Simulation summary

Calculations on GdB₆ (gadolinium boride) (Pm3̄m, No. 221) with HSE06 hybrid DFT yield a V/N of 10 A^3/atom. Experimentally, it has a volume of 9.93 Å³/atom (diffraction).

With r2SCAN0, we obtain for K₂Au₂SnS₄ (potassium gold tin sulfide) (P1̄, No. 2) a V/N of 28 A^3/atom. Experimentally, it has a volume of 26.85 Å³/atom (diffraction).

With DD-r2SCANH with spin-orbit coupling, we obtain for β-Ga₂O₃ (geometry: r2SCAN) a computed E_g^dir of 5.50 eV. Experimentally, Ga2O3 (C2/m) has a smallest direct gap of 4.9 eV (β, ARPES).

Calculations on Sm2O3 (C2/m) with DFT (PBE) yield a formation energy from the elements of -3.4 eV per atom. Measurements on it find a formation enthalpy of -1823 kJ/mol (powder, 298.15 K, assessed combustion and solution calorimetry).

Calculations on BaZnF₄ (barium zinc fluoride) (Cmc2₁, No. 36) with HSE06 hybrid DFT yield a static ε_r of 13.

Calculations on Zn2SiO4 (R-3) with DFT (PBE) yield a lattice constant a of 14.133 angstrom and a lattice constant c of 9.407 angstrom. As measured, it has a = 13.94, c = 9.309 Å (willemite (phenacite type), 298 K, X-ray diffraction).

With LAK, we obtain for CrF3 (R-3c) a lattice constant a of 4.923 angstrom and a lattice constant c of 13.366 angstrom. When it is measured, a = 4.989, c = 13.219 Å (VF3 type).

With MS2, we obtain for Al₂W₃O₁₂ (aluminum tungsten oxide) (Pbcn, No. 60) a computed band gap of 4.8 eV.

With r2SCAN+D4, we obtain for Tl2SeO4 (Pnma) a V/N of 18 A^3/atom. As measured, it has a volume of 18.84 Å³/atom (291 K, diffraction).

With HSE06 hybrid DFT, we obtain for Li₂PbGeS₄ (I4̄2m, No. 121) a lattice constant a of 6.513 angstrom and a lattice constant c of 7.857 angstrom. Experiment gives it a = 6.522, c = 7.76 Å (tetragonal, 173 K).

Calculations on AgAuTe4 (P2/c) with r2SCAN+D3 yield a single-crystal elastic constant C33 of 86.7 GPa, a single-crystal elastic constant C44 of 16.7 GPa and a single-crystal elastic constant C66 of 28.8 GPa.

With B3LYP, we obtain for ordered chalcopyrite ZnSnP₂ (remark: the highest of several in any direction) a ν_LO(Γ) of 351 1/cm.

Calculations on intermetallic Sc₅Sn₃ (P6₃/mcm, No. 193) with optB88-vdW yield a formation energy from the elements of -0.7 eV per atom.

With BEEF-vdW, we obtain for Ba₂YGaTe₅ (barium yttrium gallium telluride) (Cmc2₁, No. 36) a lattice constant a of 4.534 angstrom, a lattice parameter b of 20.666 angstrom and a lattice constant c of 14.338 angstrom. Experimentally, it has a = 4.441, b = 20.035, c = 14.053 Å (153 K, diffraction, on the paper's own axes).

Calculations on brucite Mg(OH)2 (P-3m1) with r2SCAN+rVV10 yield a lattice constant a of 3.134 angstrom and a lattice constant c of 4.612 angstrom. As measured, it has a = 3.147, c = 4.769 Å (brucite, 299 K, X-ray diffraction).

With DFT (PBEsol), we obtain for Td-WTe₂ a magnetization M of 0.0 Bohr magnetons per atom.

Calculations on gamma-Ag₂WO₄ with DFT (PBE) yield a lattice constant a of 9.484 angstrom. Experiment gives it a = 9.35 Å (powder).

With r2SCANh, we obtain for K2Si4O9 (P63/m) a lattice constant a of 6.602 angstrom and a lattice constant c of 9.511 angstrom. In experiments on K2Si4O9 (P63/m), a = 6.612, c = 9.51 Å (diffraction).

With HSEsol, we obtain for xenotime HoPO₄ (remark: the highest polar mode's) a long-wavelength transverse optical (TO) phonon frequency of 1094 1/cm.

With BLYP, we obtain for antifluorite Mg₂Si a computed E_g^dir of 1.79 eV. When Mg2Si (Fm-3m) is measured, the smallest direct gap is 2.1 eV (fluorite, Γ15 to Γ1 transition, from optical spectra).

Calculations on YBCO-124 (Ba2YCu4O8) with DFT (PBE) yield a lattice constant a of 3.886 angstrom, a lattice parameter b of 27.509 angstrom and a lattice constant c of 3.884 angstrom. Measurements on it find a = 3.868, b = 27.15, c = 3.834 Å (11 K, diffraction, on the paper's own axes).

With r2SCAN+rVV10, we obtain for Ba₂CuTeO₆ (C2/m, No. 12) (remark: the highest of several in any direction; with HSE06's ε∞) a ν_LO(Γ) of 733 1/cm.

With BLYP, we obtain for 1T-TiS₂ (remark: it relaxed far from the starting structure) a V/N of 41 A^3/atom. As measured, it has a volume of 18.96 Å³/atom (diffraction).

Calculations on hexagonal Sc₃In with HSE06+D3 yield a lattice constant a of 6.269 angstrom and a lattice constant c of 5.133 angstrom. In the lab, it shows a = 6.421, c = 5.183 Å (D0_19).

Calculations on CsGdHgSe₃ (cesium gadolinium mercury selenide) (Cmcm, No. 63) with vdW-DF3-opt2 yield a magnetization M of 1.2 Bohr magnetons per atom.

Calculations on A15 Zr₃Au (Pm3̄n, No. 223) with rev-vdW-DF2 yield a lattice constant a of 5.482 angstrom. When it is measured, a = 5.482 Å (A15).

With r2SCAN+D4, we obtain for SbF3 (Ama2) a lattice constant a of 7.206 angstrom, a lattice parameter b of 7.352 angstrom and a lattice constant c of 4.814 angstrom. Experiment gives it a = 7.26, b = 7.46, c = 4.95 Å (single crystal, single-crystal diffraction, on the paper's own axes).

Calculations on Cu with AM05 yield a lattice constant a of 3.564 angstrom. As measured, it has a = 3.615 Å (fcc, precise measurement).

Calculations on orthorhombic Ag₂CrO₄ (geometry: r2SCAN) with r2SCANh yield a computed band gap of 2.2 eV. Experiment gives it a band gap of 1.75 eV (powder).

With PBE+D3, we obtain for rocksalt NaF (Fm3̄m, No. 225) a computed E_g^dir of 6.34 eV. Measurements on NaF (Fm-3m) find a band gap of 11.5 eV (approximate).

With r2SCAN0, we obtain for KBaB5O9 (P21/c) a V/N of 12 A^3/atom. As measured, KBaB5O9 (P21/c) has a volume of 12.29 Å³/atom (296 K, diffraction).

With BEEF-vdW, we obtain for BaMgF₄ (barium magnesium fluoride) (Cmc2₁, No. 36) a lattice constant a of 4.186 angstrom, a lattice parameter b of 15.061 angstrom and a lattice constant c of 5.961 angstrom. In experiments on it, a = 4.126, b = 14.518, c = 5.821 Å (orthorhombic BaZnF4 type, single crystal, Cmc21 setting, single-crystal diffraction data from literature, on the paper's own axes).